Calculations on NbZr₂Mo₃N₆ (space group P3m1) with DFT-PBE (remark: doubtful) yield a largest single-site spin moment (m_max) of 0.325 μB. When NaFeO2 (β, Pna21) is measured, the ordered moment is 4.2 μB (for Fe, 290 K). Calculations on O3-type sodium ferrite with SCAN (remark: not the ground state) yield a largest single-site spin moment (m_max) of 4.132 μB. Calculations on CuAgGeO₃ (space group Pmm2) with DFT-PBE yield a largest single-site spin moment (m_max) of 0.104 μB. Calculations on CsNiZn₃F₉ (space group P-6c2) with PBE+U yield a largest single-site spin moment (m_max) of 1.840 μB. With DFT-PBE, we obtain for filled skutterudite LaFe4As12 (space group Im-3) a largest single-site spin moment (m_max) of 0.170 μB. Calculations on Fe₆MoO₁₂ (space group P1) with PBE+U yield a largest single-site spin moment (m_max) of 4.280 μB. With PBEsol0, we obtain for CdMnTe₂ (space group Cm) (-1.5% biaxial strain in the (001) plane) a largest single-site spin moment (m_max) of 4.411 μB. Calculations on CrFePbO₅ (space group C2/m) with DFT (r2SCAN) yield a largest single-site spin moment (m_max) of 3.620 μB. Calculations on WVO₄ (space group P2₁/c) with HSEsol yield a largest single-site spin moment (m_max) of 1.917 μB. Calculations on NiMn (space group P4/mmm) (-1.5% uniaxial strain along [001]) with DFT-PBEsol yield a largest single-site spin moment (m_max) of 2.695 μB, a strain energy of 1.357 meV atom⁻¹ and a stress along the uniaxial loading direction (positive for tension) of -2.793 GPa. Calculations on Na3Li5CrO6 (space group P63cm) with PBE+U yield a largest single-site spin moment (m_max) of 1.990 μB. With vdW-DF2, we obtain for TiHf₂NbO₈ (space group Cmm2) a largest single-site spin moment (m_max) of 0.440 μB. With PBE+U, we obtain for CsVTeO₆ (space group Imma) a largest single-site spin moment (m_max) of 0.000 μB. Calculations on Mg4MnO5 (space group R-3m) (+1.6% uniaxial strain along [0001], other dimensions held) with DFT-PBE yield a largest single-site spin moment (m_max) of 4.438 μB, a strain energy of 2.316 meV atom⁻¹ and a stress along the uniaxial loading direction (positive for tension) of 5.018 GPa. With DFT (r2SCAN), we obtain for ordered MnSe₀.₅Te₀.₅ (space group P-4m2) (on the lattice of Cd2SeTe) a largest single-site spin moment (m_max) of 4.514 μB. Calculations on HfVO₄ (space group Pmmn) (at 8 GPa) with LDA+U yield a largest single-site spin moment (m_max) of 1.095 μB. Calculations on VBN₂ (space group P-6m2) with rVV10 (remark: not the ground state; doubtful) yield a largest single-site spin moment (m_max) of 0.845 μB. Calculations on CrHfF₇ (space group P2₁) with PBE+U yield a largest single-site spin moment (m_max) of 2.910 μB. With DFT-PBE, we obtain for LiCaVF₆ (space group P-31c) (on the lattice of LiCaInF6) (remark: doubtful) a largest single-site spin moment (m_max) of 1.534 μB. With AM05, we obtain for CdMnZnS₃ (space group Imm2) (remark: not the ground state) a largest single-site spin moment (m_max) of 4.046 μB. Experimentally, H2NiO2 (P-3m1) has an ordered moment of 2 μB (beta, brucite type, powder, for Ni, neutron diffraction). Calculations on theophrastite (H₂NiO₂) with DFT (LDA) yield a largest single-site spin moment (m_max) of 1.558 μB. Calculations on a sheet of MnPS3 (on the lattice of MnPSe3) with rSCAN yield a largest single-site spin moment (m_max) of 4.334 μB. With r2SCAN+rVV10, we obtain for Ni₂Cu₂N (space group P4/mmm) (+1.6% uniaxial strain along [110], other dimensions held) a largest single-site spin moment (m_max) of 0.558 μB. With DFT (LDA), we obtain for MnCl2 (space group P-3m1) (remark: not the ground state) a largest single-site spin moment (m_max) of 4.453 μB. With WC, we obtain for Rb2NiO2 (space group I4/mmm) a largest single-site spin moment (m_max) of 1.249 μB. With hybrid DFT (HSE06), we obtain for a sheet of MnBi2Se4 a largest single-site spin moment (m_max) of 4.504 μB. Calculations on CoHfO₃ (space group R-3) with DFT (r2SCAN) yield a largest single-site spin moment (m_max) of 2.579 μB. Experiment gives Ca2NiWO6 (P21/c) an ordered moment of 1.94 μB (for Ni, 10 K, neutron powder diffraction). With PBE+U, we obtain for Ca2NiWO6 (space group P21/c) a largest single-site spin moment (m_max) of 1.800 μB. With DFT (r2SCAN), we obtain for Li₂Ni₃AlO₆ (space group C2) a largest single-site spin moment (m_max) of 1.580 μB. Calculations on Co₂Al₂O₅ (space group P6₃/mmc) with DFT (r2SCAN) yield a largest single-site spin moment (m_max) of 2.610 μB. When unstrained KNiF3 (cubic, Pm-3m) is measured, the ordered moment is 2.2 μB (for Ni, 4.2 K). With hybrid DFT (HSE06), we obtain for cubic perovskite potassium nickel trifluoride (-3% biaxial strain in the (001) plane) a largest single-site spin moment (m_max) of 1.737 μB. With DFT-PBE, we obtain for NiHfO₃ (space group R-3) (spins alternating (10-10) planes) a largest single-site spin moment (m_max) of 1.568 μB and an energy with respect to the ferromagnetically initialized state of -0.54 meV per Ni atom.